Simulation summary

When InGaAs<sub>2</sub> in Cm, #8 is calculated with MACE-MPA-0 (machine-learned potential), the formation energy is -0.3 eV per atom.
We ran r²SCAN on SiGe in I2<sub>1</sub>2<sub>1</sub>2<sub>1</sub>, #24 and found that its formation energy is 0.0 eV per atom.
We ran MACE-MPA-0 (machine-learned potential) on GeSb<sub>2</sub>Se<sub>2</sub>Te<sub>2</sub> in R-3m, #166 (remark: doubtful: it includes the strain energy of another functional's geometry) and found that its formation energy is 0.0 eV per atom.
When CdAl<sub>2</sub>Bi<sub>2</sub> in Cmmm, #65 is calculated with r²SCAN+D3(BJ)-ATM (remark: doubtful: it includes the strain energy of another functional's geometry), the formation energy is 0.3 eV per atom.
We ran rSCAN on LiCuO in Cmcm, #63 (remark: doubtful: it includes the strain energy of another functional's geometry) and found that its formation energy is -1.2 eV per atom. In the lab, LiCuO (I4/mmm) shows a formation enthalpy of -391.9 kJ/mol (powder, 298 K, oxide melt drop solution calorimetry).
When MoWGe<sub>2</sub> in P2<sub>1</sub>, #4 is calculated with r²SCAN, the formation energy is 0.0 eV per atom.
We ran GGA-PBEsol on SiGe<sub>2</sub>P<sub>4</sub> in P2<sub>1</sub>/m, #11 and found that its formation energy is 0.2 eV per atom.
We ran revPBE on MnPtNi<sub>6</sub> in P4/mmm, #123 (remark: doubtful: it includes the strain energy of another functional's geometry) and found that its formation energy is -0.1 eV per atom.
We ran PET-OMAD-S (machine-learned potential) on Ga4Sb3As in P-43m and found that its formation energy is -0.2 eV per atom.
When SnZnTe2 in P4/mmm is calculated with rSCAN (remark: doubtful: it includes the strain energy of another functional's geometry), the formation energy is 0.2 eV per atom.
We ran GGA-PBE on TiSi<sub>3</sub>C<sub>4</sub> in P3m1, #156 (remark: doubtful: it includes the strain energy of another functional's geometry) and found that its formation energy is -0.2 eV per atom.
We ran MS2 on Ag4AsH in R-3m (remark: doubtful: it includes the strain energy of another functional's geometry) and found that its formation energy is 0.3 eV per atom.
We ran RPBE on HfTiN in Pmn21 (remark: doubtful: it includes the strain energy of another functional's geometry) and found that its formation energy is -1.1 eV per atom.
When trimanganese tetroxide in F-43m, #216 is calculated with GGA-PBE, the formation energy is -1.6 eV per atom. In the lab, Mn3O4 (I41/amd) shows a formation enthalpy of -1387 kJ/mol, or -2.054 eV/atom (298 K).
When TlInV<sub>2</sub>O<sub>6</sub> in R-3, #148 (R-3 site ordering, fraction of unlike pairs = 100%) is calculated with GGA-PBEsol, the formation energy is -1.6 eV per atom.
We ran LDA on Zr<sub>2</sub>SSe<sub>2</sub>Te in P3m1, #156 (remark: doubtful: it includes the strain energy of another functional's geometry) and found that its formation energy is -1.2 eV per atom.
When CoAu2In3 in P3m1 is calculated with GGA-PBEsol, the formation energy is 0.1 eV per atom.
We ran SevenNet-0 (machine-learned potential) on tetragonal perovskite lead titanium oxide (remark: doubtful: it relaxed to a cell whose proportions differ from the given one's by over 8%) and found that its formation energy is -2.4 eV per atom. In the lab, it shows a formation enthalpy of -1198.7 kJ/mol (macedonite, 298.15 K).
When EuFe2Al10 in Cmcm is calculated with PBE+U, the formation energy is -0.3 eV per atom.
When Ti<sub>3</sub>Co<sub>3</sub>GeSi<sub>2</sub> in P-6, #174 is calculated with GGA-PBE (remark: doubtful: it includes the strain energy of another functional's geometry), the formation energy is -0.7 eV per atom.
We ran revPBE on Sc<sub>2</sub>In<sub>3</sub>BN<sub>6</sub> in Cm, #8 (remark: doubtful: it includes the strain energy of another functional's geometry) and found that its formation energy is -0.3 eV per atom.
We ran GGA-PBE on Fe7Ni in C2/m and found that its formation energy is 0.0 eV per atom.
When TaAsI in P3m1, #156 is calculated with PET-MAD-S 1.6 (machine-learned potential) (remark: doubtful: it includes the strain energy of another functional's geometry), the formation energy is -0.2 eV per atom.
When InGaSSe in Pm, #6 is calculated with PBE+D3(BJ), the formation energy is -0.6 eV per atom.
We ran PET-OMAD-S (machine-learned potential) on CdHgZn<sub>2</sub>Se<sub>4</sub> in P3m1, #156 and found that its formation energy is -0.5 eV per atom.
We ran PET-OMat-S+D3(BJ) (machine-learned potential) on KBaI<sub>3</sub> in R-3, #148 and found that its formation energy is -1.9 eV per atom.
We ran GGA-PBEsol on Nb<sub>3</sub>AsP<sub>2</sub> in Cm, #8 and found that its formation energy is -1.0 eV per atom.
When InB<sub>5</sub>N<sub>6</sub> in R32, #155 is calculated with PBE+D3(BJ), the formation energy is -0.7 eV per atom.
We ran revPBE on LuTiTeO6 in P312 (remark: doubtful: it includes the strain energy of another functional's geometry) and found that its formation energy is -2.2 eV per atom.
When WMoSSe<sub>3</sub> in P3m1, #156 is calculated with LDA (remark: doubtful: it includes the strain energy of another functional's geometry), the formation energy is -0.7 eV per atom.
We ran PW91 on MoNbN<sub>2</sub> in P4/mmm, #123 (remark: doubtful: it includes the strain energy of another functional's geometry) and found that its formation energy is -0.6 eV per atom.
We ran r²SCAN+D3(BJ) on platinum diarsenide in P-3m1, #164 and found that its formation energy is -0.2 eV per atom. Experiment gives PtAs2 (Pa-3) a formation enthalpy of -176 kJ/mol (give or take 0.051, at 298 K, from decomposition pressures by torsion effusion).